Computed values

crystal	symmetry	system	functional	remark	result	expt.
triclinic Na₂H₄Te₂O₇	P1̄, no. 2	-	r²SCAN+rVV10	-	atomic volume 12.4 A^3/atom	-
CaAl2Si2-type BaMg₂As₂	P3̄m1, no. 164	-	DFT-r2SCAN	-	crystal density 4.13 g/cm^3; signed distance to the hull of all other phases (positive above) -123 meV atom⁻¹; cohesion energy 3.39 eV atom⁻¹	-
monoclinic Sc₅GeTe₅	C2/m, no. 12	-	r²SCAN+rVV10	-	ΔHf -1.35 eV atom⁻¹	-
tetragonal Al₂SiTe	I4̄2d, no. 122	-	DFT-r2SCAN	-	aa component of the lattice thermal conductivity tensor at 300 K (BTE with r2SCAN force constants) 16.20 W/mK; κ_lat,b (300 K, BTE, r2SCAN) 16.20 W/mK; lattice thermal conductivity κL in the c direction at 300 K from the phonon BTE with the r2SCAN functional 14.81 W/mK; phonon MFP at 50% of cumulative κL at 300 K from the Boltzmann transport equation with r2SCAN 184.9 nm; directionally averaged lattice thermal conductivity κl at 300 K for a monoisotopic composition (Peierls–Boltzmann equation, r2SCAN) 16.55 W/mK; 4ph share of heat-carrying phonon scattering at T = 300 K in r2SCAN 7.7 %	-
tetragonal Mg₂HgZn₂Se₅	I4̄m2, no. 119	-	DFT-r2SCAN	-	r2SCAN electronic dielectric constant 6.04	-
tetragonal Fe₅GeB₂	I4/mcm, no. 140	-	DFT-r2SCAN	-	shear modulus 114 GPa; E-modulus 286 GPa	-
rocksalt mercury telluride	-	-	r²SCAN+rVV10, from the optical spectrum	-	intraband plasma frequency 6.38 eV	-
Y4AuTe3	Cmmm	-	r²SCAN+rVV10	-	ΔHf -1.41 eV atom⁻¹	-
zinc silicate phase II	-	-	DFT-r2SCAN	-	ion-clamped dielectric constant 3.22; lowest zone-centre optical mode frequency 105 cm-1; highest phonon frequency at Γ with the non-analytical term correction 990 cm-1	-
rhombohedral KCu₄As₂	R3̄m, no. 166	-	rev-vdW-DF2	-	calculated VBM–CBM gap 0.00 eV	-
tetragonal Ni₃Zn	I4/mmm, no. 139	-	DFT-r2SCAN	-	highest magnetic moment on any atom 0.73 μ_B; saturation magnetisation μ_0M_s 0.41 T; absolute DOS spin polarization at EF 61 %; magnetic energy difference ΔE = E_other − EFM (lowest-energy other order) 34 meV per magnetic atom	-
orthorhombic Ba₂PrInSe₅	Cmc2₁, no. 36	-	r²SCAN+rVV10	4f moments left out	net magnetic moment μ 0.00 μB per atom	-
tetragonal ZnAl₂GeN₄	I4̄2m, no. 121	-	DD-r²SCANH with spin-orbit coupling	-	DD-r2SCANH minimum direct gap minus fundamental gap 0.00 eV	-
orthorhombic tungsten hexafluoride	Pnma, no. 62	(230) slab	r²SCAN+rVV10	-	E_surf 0.14 J m-2	-
α-sodium ferrite	R3̄m, no. 166	-	r²SCAN+U	-	net magnetic moment μ 0.00 μB per atom	saturation moment per atom = 1.25 μB (in a saturating field, pulsed-field magnetization to 25 T)
cochromite (cobalt chromite)	-	-	r²SCAN+U	-	Λ50 (r2SCAN+U phonon BTE, 300 K) 200.6 nm; four-phonon contribution to the total scattering rate of heat-carrying phonons at 300 K (BTE, r2SCAN+U) 3.3 %	-
orthorhombic AuSi	Cmcm, no. 63	-	DFT-r2SCAN	-	shear modulus 29 GPa; E-modulus 77 GPa	-
RbAsF6	R-3	-	r²SCAN+rVV10	-	compression modulus 23 GPa	-
monoclinic nickel tungstate	P2/c, no. 13	-	r²SCAN+DMFT at 600 K with no U on the anions	-	threshold energy hν for an absorption coefficient of 5 per μm (insulator, DMFT) 3.4 eV; share of incident solar energy absorbed by a 200 nm thin film in DMFT 2.7 %; optical absorption coefficient α at λ = 633 nm (DMFT) 0.0 per μm; DMFT reflectance at 633 nm 17 %; energy gap of the paramagnetic state in the DFT+DMFT calculation of optical properties 3.2 eV	optical gap = 3.0 eV (from a Tauc plot that assumes an indirect gap, at room temperature, by optical absorption, on a platelet of compacted powder)
triclinic Ag₃Cu₃P₂S₈	P1, no. 1	-	r²SCANh	without LO-TO splitting	top zone-centre optical mode 534 cm-1	-
β-MoB2	R-3m	-	DFT-r2SCAN	-	net magnetic moment μ 0.00 μB per atom	-
tetragonal Ti₄N₅	I4/m, no. 87	compare: mixture	DFT (LDA)	-	calculated Eg (LDA) 0.00 eV	-
rhombohedral rhodium(III) oxide	R3̄c, no. 167	temperature: 300	Boltzmann equation in PET-MAD, on a structure that the potential relaxed and DFT didn't	-	relative coherence contribution to the lattice thermal conductivity at 300 K (BTE, machine-learned potential) 0.35 %; τ_4ph⁻¹/τ_tot⁻¹ for heat-carrying phonons at T = 300 K (machine-learned potential, Boltzmann equation) 1.9 %; Λ at κ_cum/κL = 0.5 (MLP-based phonon BTE, 300 K) 173.0 nm; κL along a at 300 K (MLIP, BTE) 63.53 W/mK; κ_lat along the b axis at 300 K from the phonon Boltzmann equation with a machine-learned potential 63.53 W/mK; lattice thermal conductivity along the c axis at 300 K (BTE, MLIP) 59.76 W/mK	-
Y5N4	P-3m1	-	DFT-r2SCAN	-	compression modulus 124 GPa	-